First-principles data

Ruddlesden-Popper ZrBa2O4, P = 3 GPa
functional: r2SCAN meta-GGA
cell length a: 4.163 Å
c: 13.36 Å
crystal density: 6.166 g/cm3
average nearest-neighbor distance: 2.237 Å
shortest Zr–X distance (X in the first shell): 2.082 Å
longest Zr–neighbour distance in the first coordination sphere: 2.112 Å
experiment: ZrBa2O4 (I4/mmm) at ambient pressure: a = 4.205, c = 13.587 Å (diffraction)